C50H48N6O2 (P-1): theory against experiment

Volume. Calculations give 9.377 Å³/atom with rVV10. Measurements give 9.68 Å³/atom (100 K, diffraction).